cubic Mg<sub>2</sub>Si (#225); revTPSS; volume per atom: 21.2 Å3/atom [experimental value: volume = 21.34 Å³/atom (diffraction)]
orthorhombic LaNi (#63); HSE; theoretical bandgap energy: 0.00 eV [experimental value: band gap = 0 eV (a metal, no gap)]
orthorhombic TiWRhGa (#44); r²SCAN; volume per atom: 14.8 Å3/atom
monoclinic Zr<sub>4</sub>VWN<sub>6</sub> (#12); SevenNet-0 (machine-learned potential) (remark: not the ground state); volume per atom: 11.4 Å3/atom
Zr2AuC (P63/mmc); GGA-PBEsol; elastic stiffness constant C<sub>33</sub>: 237.7 GPa; elastic stiffness constant C<sub>44</sub>: 49.85 GPa; Hill-averaged Poisson ratio: 0.337; aggregate compressional wave velocity V<sub>P</sub>: 4.894 km s⁻¹; aggregate shear-wave velocity V<sub>S</sub>: 2.426 km s⁻¹; θ<sub>D</sub> from the mean sound velocity: 318.4 K
tetragonal CdO (#87); GGA-PBEsol; theoretical direct band gap: 0.261 eV [experimental value: CdO (Fm-3m): smallest direct gap = 2.3 eV (approximate)]
cubic Ti<sub>3</sub>Rh (#223); GGA-PBEsol; lowest optical phonon frequency at Γ (imaginary shown as negative): 110.6 1/cm
tetragonal TiRh<sub>2</sub>Al<sub>3</sub> (#123); HSE; density of states within about 0.4 eV of the Fermi energy: 0.322 states/eV per atom